Computed values

At the HSE06 hybrid DFT level, Zr at the Y position (ZrY) in Cu1 S2 Y1 [No. 14] (1 in 8) shows a theoretical width of the largest electronic gap close to EF of 1.319 eV, a theoretical energy of the lowest unoccupied state relative to the highest occupied state of 0.815 eV, a total spin magnetic moment of the cell of 1 μ_B and a largest on-site spin moment of 0.599 μ_B. According to DD-RSH-CAM, Pd substituting for Cu in SrCuTaS4 [P21/m] (1 in 4) has a theoretical width of the largest electronic gap close to EF of 2.986 eV, a theoretical energy of the lowest unoccupied state relative to the highest occupied state of 2.986 eV, a total spin magnetic moment of the cell of 1 μ_B and a largest on-site spin moment of 0.655 μ_B. At the TASK level, Tl at the Cd position (TlCd) in chalcopyrite cadmium silicon diarsenide (1 in 8) shows a theoretical width of the largest electronic gap close to EF of 0.668 eV and a theoretical energy of the lowest unoccupied state relative to the highest occupied state of 0.000 eV. In the lab, undoped CdSiAs2 (chalcopyrite, I-42d) shows a band gap of 1.55 eV (298 K, direct). At the OFR2 level, As at the Bi position (AsBi) in bismuth orthogermanate [No. 220] (1 in 8) shows a theoretical width of the largest electronic gap close to EF of 3.690 eV and a theoretical energy of the lowest unoccupied state relative to the highest occupied state of 3.690 eV. When undoped Bi4Ge3O12 (eulytite, I-43d) is measured, the band gap is 4.1 eV (298 K, approximate). According to HSE06 hybrid DFT, neutral Al on the In site (AlIn) in Al4 Ga1 In1 P6 [No. 156] (48-atom cell) has a theoretical width of the largest electronic gap close to EF of 2.018 eV and a theoretical energy of the lowest unoccupied state relative to the highest occupied state of 2.018 eV. According to r2SCAN+rVV10, Al substituting for Tl in HCuTlSeO5 [P21/m] (1 in 4) (remark: not the ground state) has a theoretical width of the largest electronic gap close to EF of 0.587 eV and a theoretical energy of the lowest unoccupied state relative to the highest occupied state of 0.227 eV. According to r2SCAN meta-GGA, Nb at the Ga position (NbGa) in 3R-copper(I) gallium oxide (14.3% Nb) has a theoretical width of the largest electronic gap close to EF of 1.317 eV and a theoretical energy of the lowest unoccupied state relative to the highest occupied state of 0.000 eV. In experiments on undoped CuGaO2 (R-3m), the band gap is 2.55 eV (powder, optical absorption). At the HSE06 hybrid DFT level, Na1 O16 Zn15 [No. 217] shows a theoretical width of the largest electronic gap close to EF of 2.540 eV and a theoretical energy of the lowest unoccupied state relative to the highest occupied state of 0.000 eV. According to PBEsol0, Hf1 O6 Pb2 Ti1 [No. 8] has a theoretical width of the largest electronic gap close to EF of 4.437 eV and a theoretical energy of the lowest unoccupied state relative to the highest occupied state of 4.437 eV. According to DD-r2SCANH, a neutral N monovacancy (VN) (site 2 of 3) in Mg3 Mo1 N4 [No. 12] (48-atom cell) (remark: doubtful) has a theoretical width of the largest electronic gap close to EF of 1.893 eV. According to r2SCAN0, Ir2 K3 O6 [No. 148] has a theoretical width of the largest electronic gap close to EF of 0.827 eV and a theoretical energy of the lowest unoccupied state relative to the highest occupied state of 0.747 eV. According to vdW-DF-cx, In3Si3PTe8 [P1] (close pair) has a theoretical width of the largest electronic gap close to EF of 0.290 eV and a theoretical energy of the lowest unoccupied state relative to the highest occupied state of 0.000 eV.